In the lab, CoFe (Pm-3m) at ambient pressure shows a saturation moment per atom of 2.4 μB (nearly complete atomic order). r2SCAN+rVV10 gives B2 CoFe (at a pressure of 3 GPa) a magnetization M of 2.39 μB/atom.
vdW-DF2 predicts that TaW (space group R-3m) has a DOS near E_F (about ±0.2 eV) of 1.141 states/eV per atom and a mean Fermi velocity ⟨v_F⟩ of 4.964 10⁵ m/s.
DFT (LDA) predicts that Sc2In (space group P63/mmc) (remark: doubtful: it includes the strain energy of another functional's geometry) has an E_f of -0.44 eV/atom.
In the lab, TiSe (P63/mmc) shows a volume of 17.06 Å³/atom (diffraction). DFT-PBE gives NiAs-type TiSe a V/N of 17.2 Å^3/atom.
DFT-r2SCAN predicts that RuNi (space group P4/mmm) has a lowest optical phonon frequency at Γ (imaginary shown as negative) of 183.7 cm⁻¹.
DFT-r2SCAN gives Au2In6Sn (space group P-3m1) (ordered P3m1 structure with 33% unlike-atom pairs) (remark: doubtful) a DOS near E_F (about ±0.4 eV) of 0.321 states/eV per atom.
DFT-PBEsol predicts that CuWN2 (space group P63/mmc) has a spin polarization around the Fermi energy of -51.70 % and a max. atomic spin moment m_s of 0.344 μB.
DFT-PBE predicts that a nanosheet of W2Se3Te (+2.25% in-plane uniaxial strain perpendicular to the shortest lattice vector) (remark: doubtful) has an ionization potential of 5.20 eV.